Simulation summary

compound; symmetry; system; experimental value; functional; remark; result
As2B3InN2; R3m; -; -; GFN1-xTB (tight binding); -; volume per atom 12 Å3/atom
WSTe; -; sheet; -; PBE; doubtful; VBM depth below vacuum 4.3 eV
AuCl6Cu5; R3; -; -; PBE; -; formation energy from the elements -0.3 eV atom⁻¹
Li2MgSnY2; P-6m2; -; -; PET-OMat-S (machine-learned potential); -; incompressibility 40 GPa
CoSi2TaZr; I-4m2; -; -; PBE; -; "lattice parameter a 3.811 Å; c-axis lattice parameter 11.03 Å; crystal density 8.027 g/cm3; mean NN distance 2.509 Å; minimum distance from Co to its nearest neighbors 2.487 Å; longest Co bond length in the first coordination shell 2.695 Å"
LaFeO3; Imma; at 3 GPa; LaFeO3 (Pnma) at ambient pressure: ordered moment 4.6 μB (for Fe); PBEsol; -; "spin polarization near the Fermi level -60.34 %; largest atomic spin magnetic moment 2.495 μB; enthalpy relative to the R-3c phase 0.070 meV/atom"
HfNbO8V2; C2/m; ferromagnetic; -; PBE; -; "lattice parameter a 9.385 Å; lattice parameter b 6.153 Å; c-axis lattice parameter 4.695 Å; crystal density 6.141 g/cm3; mean NN distance 1.990 Å; ∠(a, c) of the conventional cell 90.33 °"
Al2BeCSi; P3m1; under 3 GPa pressure; -; LDA; -; volume per atom 14 Å3/atom
BiNbO6Sr2; P4/mmm; -; -; MACE-MPA-0 (machine-learned potential); without LO-TO splitting; highest phonon wavenumber at q = 0 (without LO–TO splitting) 681 cm⁻¹
NbVW2; P2/m; -; -; PET-OMat-S (machine-learned potential); -; formation energy from the elements 0.0 eV atom⁻¹
CaMnPb2; I-4m2; -; -; PBE; -; "DOS within ~0.2 eV of EF 0.709 states/eV per atom; largest atomic spin magnetic moment 3.692 μB"
L10 GaTi; -; -; -; r2SCAN; -; "lattice parameter a 2.799 Å; c-axis lattice parameter 3.941 Å; crystal density 6.322 g/cm3; mean NN distance 2.793 Å"
MnFe2PtCo8; Pmm2; -; -; r2SCAN; -; magnetic moment 1.9 μB per atom
delta′-niobium nitride; -; -; -; PBE; without LO-TO splitting; highest phonon wavenumber at q = 0 (without LO–TO splitting) 635 cm⁻¹
Si8TaTi3; Cm; uniaxially strained by +3.6% along [010]; -; r2SCAN+SOC; -; calculated band-gap energy 0.0 eV
Hf4Si5Ti4; Cmmm; +3% isotropic strain within the (001) plane; -; MACE-MPA-0 (machine-learned potential); doubtful: it relaxed to a cell whose proportions differ from the given one's by over 8%; "total energy per atom referenced to zero strain 6.637 meV/atom; mean in-plane stress (negative in compression) 2.119 GPa"
NiRu; P4/mmm; uniaxially strained by -1.5% along [100]; -; LDA; -; lowest optical phonon frequency at Γ (imaginary shown as negative) 185.6 cm⁻¹
B4N3P; P-6m2; -; -; rev-vdW-DF2; -; formation energy from the elements -0.3 eV atom⁻¹
ordered In0.4Ga0.4Al0.2Sb; Imm2; -1.5% isotropic strain within the (001) plane; -; PBE; -; "lattice parameter a 4.455 Å; lattice parameter b 22.22 Å; c-axis lattice parameter 6.465 Å; crystal density 5.213 g/cm3; mean NN distance 2.715 Å; minimum distance from Al to its nearest neighbors 2.687 Å"
epsilon-indium sulfide; -; +3% isotropic strain within the (11-20) plane; unstrained In2S3 (I41/amd): band gap 2.12 eV (powder, optical characterisation); GW (G0W0@PBEsol); -; calculated band-gap energy 0.8 eV
AuCl3Cu2; P-3m1; -; -; SevenNet-l3i5 (machine-learned potential); -; lowest optical phonon frequency at Γ (imaginary shown as negative) -83.67 cm⁻¹
WMoS4; R3m; -; -; PBE+D3(BJ); -; electron effective mass m* 0.59 m_0
HfN2W; P-6m2; +2.4% (0001) biaxial strain, out-of-plane dimension fixed; -; PW91; -; "DOS within ~0.2 eV of EF 0.336 states/eV per atom; average band velocity magnitude at EF 2.642 10⁵ m/s"
zinc-blende GaAs; F-43m; -; volume 22.59 Å³/atom (diffraction); PBE+D3(BJ); -; volume per atom 23 Å3/atom
GeNi3PdSi3; Pm; -; -; PET-OMat-S (machine-learned potential); -; lowest optical phonon frequency at Γ (imaginary shown as negative) 119.8 cm⁻¹
Sb2S2Te; I4/mmm; at 2 GPa; -; PBEsol; without LO-TO splitting; highest phonon wavenumber at q = 0 (without LO–TO splitting) 303 cm⁻¹
NbO8TiV2; Pm; +1% isotropic strain within the (010) plane; -; PBE; -; magnetic moment 0.2 μB per atom
As2O7Sn2; P21/c; -; -; MACE-MPA-0 (machine-learned potential); -; volume per atom 18 Å3/atom
FeMnP2; Pmn21; +4.5% [001]/[100] shear strain; -; PBEsol; -; calculated band-gap energy 0.0 eV
O6Pb2SnTi; P4mm; +1.2% isotropic strain within the (110) plane; -; PBE; -; hole effective mass (harmonic mean over directions) 0.640 m_0
O6PbSn2Sr; Pmn21; -; -; SevenNet-l3i5 (machine-learned potential); -; "shear modulus (VRH average) 67.43 GPa; Hill-averaged Young's modulus 174.8 GPa; maximum phonon frequency at Γ (simulation cell) 668.3 cm⁻¹; Poisson's ratio νH in the Hill approximation 0.296; vL (polycrystal) 5.571 km/s; isotropic aggregate VS 2.999 km/s"
MoRe; R-3m; under 16 GPa pressure; -; PBE; -; "crystal density 15.95 g/cm3; mean NN distance 2.747 Å; closest interatomic contact involving molybdenum 2.747 Å"